Calculated properties

With r2SCANh, we obtain for Sr16Bi8Sc6InIrO48 [P-1] a magnetization M of 0.0 μ_B/atom.
Calculations on the (211) surface of LaPd3S4 [Pm-3n] with DFT-LDA yield a surface energy of 0.9 J m-2.
With DFT (r2SCAN), we obtain for RhCd [Pm$\bar{3}$m] a cell volume per atom of 16 Å³ per atom.
With r2SCAN+rVV10, we obtain for the Na$_4$Li$_3$Ba$_8$AgTe$_8$F$_8$(110) surface [P$\bar{4}$2m] a surface energy of 0.7 J m-2.
Measurements on MgTe (P63mc) find a volume of 33.00 Å³/atom (diffraction). With DFT (r2SCAN), we obtain for MgTe [Pm$\bar{3}$n] a cell volume per atom of 42 Å³ per atom.
Calculations on the (100) surface of Sc6Cu2O [P21/c] with r2SCAN+rVV10 yield a workfunction of 3.6 eV.
Calculations on LiIrGa$_2$ [Fm$\bar{3}$m] with DFT-LDA yield a shear modulus of 44 GPa and a Young's modulus of elasticity of 121 GPa.
Calculations on Pd$_3$Pb$_2$S$_2$ [R$\bar{3}$m] (compare: structure) with DFT (PBEsol) yield a V$_0$ (PBEsol) of 20.12 Å³ per atom and an E$_{form}$ at the PBEsol level of -0.442 eV per atom.
With DD-r2SCANH with spin-orbit coupling, we obtain for Cu$_3$AuAl$_4$O$_8$ [R$\bar{3}$m] a calculated band gap of 3.4 eV.
With DFT (r2SCAN), we obtain for the Mg$_2$MnNi$_2$Cu(010) surface [Cmcm] a workfunction of 3.9 eV.
With DFT (r2SCAN), we obtain for MgSn$_2$O$_5$ [Cmcm] a crystallographic density D$_x$ of 5.46 g/cm³, an energy relative to competing phases of 57 meV per atom and an E$_{coh}$ of 4.87 eV per atom.
Calculations on KHgF3 [R3c] with DFT (r2SCAN) yield a ΔH$_f$ of -2.2 eV per atom.
Calculations on YIn$_3$S$_6$ [P2$_1$/m] with DFT (r2SCAN) yield a cell volume per atom of 22 Å³ per atom.
With r2SCAN+rVV10, we obtain for Hg$_{13}$Te$_{12}$ [P$\bar{4}$2m] (without spin polarization) a crystallographic density D$_x$ of 8.04 g/cm³, an E$_{coh}$ of 1.68 eV per atom and a Fermi-level density of states of 0.092 per eV per atom.
With DFT (PBEsol), we obtain for Mo3Cr23Fe2Zn2 [Amm2] (remark: the magnetic order is undecided) a magnetization M of 0.1 μ_B/atom.
With DFT (r2SCAN), we obtain for LaSe$_2$ [P2$_1$/c] a cell volume per atom of 26 Å³ per atom.
Calculations on Li$_7$Ag$_2$Ta$_{15}$O$_{44}$ [R3] with DFT (r2SCAN) yield a crystallographic density D$_x$ of 7.52 g/cm³, an energy relative to competing phases of 70 meV per atom and an E$_{coh}$ of 6.58 eV per atom.
Calculations on Ba$_4$Ce$_2$BiNbO$_{12}$ [R$\bar{3}$] with DFT (r2SCAN) yield a cell volume per atom of 17 Å³ per atom.
With r2SCAN+rVV10, we obtain for DyY$_3$S$_6$ [P2$_1$/m] a cell volume per atom of 21 Å³ per atom.
With DFT (r2SCAN), we obtain for CrNb4S4 [I4/m] a magnetization M of 0.0 μ_B/atom.
With DFT (PBEsol), we obtain for Ti$_2$SnO$_6$ [P$\bar{3}$1m] a magnetization M of 0.0 μ_B/atom.
With DFT (PBEsol), we obtain for Li$_3$YPt$_2$In$_2$ [P$\bar{4}$m2] a magnetization M of 0.0 μ_B/atom.
Calculations on Ti$_{27}$N$_{28}$ [P$\bar{3}$m1] with DFT (r2SCAN) yield a magnetization M of 0.0 μ_B/atom.
Calculations on K$_8$Ba$_3$CdIr$_4$O$_{16}$ [C2] with r2SCANh yield a crystallographic density D$_x$ of 5.51 g/cm³ and an energy relative to competing phases of 37 meV per atom.
Calculations on Sc$_3$Ti$_3$N$_5$ [Pmmm] with DFT (r2SCAN) yield a ΔH$_f$ of -1.9 eV per atom.
Calculations on the (150) surface of Ca2MgTeSe2 [Immm] with r2SCAN+rVV10 yield a surface energy of 0.6 J m-2.
With r2SCAN+rVV10, we obtain for Li$_3$Ba$_2$AgTe$_4$ [Pmc2$_1$] a cell volume per atom of 29 Å³ per atom.
With DFT (r2SCAN), we obtain for La$_2$SnO$_5$ [Pnma] a cell volume per atom of 16 Å³ per atom.
With DFT (PBEsol), we obtain for Ta$_3$AsS$_6$ [P6$_3$/mcm] a ΔH$_f$ of -0.9 eV per atom.
With RPBE, we obtain for the BeAl$_4$SbAs$_3$Te(010) surface [Cm] a RPBE ΔE$_{ads}$(*N) of 0.65 eV.
With DFT (r2SCAN), we obtain for spinel CoO$_2$ a shear modulus of 57 GPa and a Young's modulus of elasticity of 147 GPa.
With r2SCAN+rVV10, we obtain for YThAsTe2 [P21/m] a magnetization M of 0.0 μ_B/atom.